Calculated properties

With DFT (r2SCAN), we obtain for wurtzite GaSb [P63mc] (remark: without LO-TO splitting) a highest Γ-point phonon frequency of 227 1/cm. Measurements on GaSb (F-43m) find a highest zone-centre phonon of 226 cm⁻¹ (by Raman scattering, on a bulk sample).
Calculations on tetragonal InAl2AsSb2 [I-4m2] with PET-MAD-S 1.6 (machine-learned potential) (remark: without LO-TO splitting) yield a highest Γ-point phonon frequency of 337 1/cm.
With DFT (PBEsol), we obtain for orthorhombic TiSe [Pnma] a longest center-to-vertex distance in the Se coordination polyhedron of 2.713 Å.
With DFT (PBE), we obtain for trigonal Ga3Al3N5P [P3m1] a volume of 12.5 Å³ per atom.
Calculations on tetragonal ScBiAl2O6 [I-42m] with MACE-MPA-0 (machine-learned potential) yield a volume of 10.4 Å³ per atom.
With DFT (PBEsol), we obtain for orthorhombic RbAuSe [Cmcm] (+4.5% biaxial strain parallel to (001)) a longest center-to-vertex distance in the Rb coordination polyhedron of 4.149 Å and a strain along the (001) plane normal of -3.111 %.
Calculations on a 2D form of Sb2Se2Te with HSEsol (remark: doubtful) yield a calculated minimum direct energy gap of 1.413 eV.
Calculations on hexagonal IrCo3 [P-6m2] (+1% biaxial strain parallel to (0001)) with DFT (PBEsol) yield a volume of 11.8 Å³ per atom.